Calculated properties

According to r²SCAN, Sr2HfS4 (I4/mmm) has a reciprocal of the direction-averaged inverse hole effective mass of 0.801 m_e.
According to HSE, NaCl-type indium monotelluride (-2% uniaxial strain along [111]) has a calculated band gap of 0.0 eV. As measured, unstrained InTe (I4/mcm) has a band gap of 0.22 eV (polycrystal, optical absorption).
According to PET-OMAD-S (machine-learned potential), RuPt$_{3}$ (Pm$\bar{3}$m) has a volume per atom of 15 Å^3/atom.
According to PET-OMat-S (machine-learned potential), Hf$_{3}$ZrCN$_{3}$ (Pm$\bar{3}$m) (+1.6% biaxial strain in the (110) plane, other dimensions held) (remark: without LO-TO splitting) has a highest Γ-point phonon frequency of 543 cm-1.
At the GGA-PBEsol level, CuTaAl$_{6}$ (P4/mmm) shows an E$_{f}$ of -0.1 eV atom⁻¹.
At the r2SCAN+D3(BJ) level, SrSb$_{2}$Sc$_{2}$O$_{7}$ (R32) shows an ε(0) of 9.
According to r2SCAN+SOC, Al$_{3}$AsSb$_{2}$ (P3m1) has a reciprocal of the direction-averaged inverse hole effective mass of 0.199 m_e.
At the r²SCAN level, BGaAlP$_{3}$ (P3m1) shows a density of 3.176 g/cm^3, an average distance from each atom to its closest neighbor of 2.165 Å, a cell length a of 3.655 Å, a cell length c of 9.060 Å and an average nearest-neighbor distance at the 4-coordinate B site of 2.138 Å.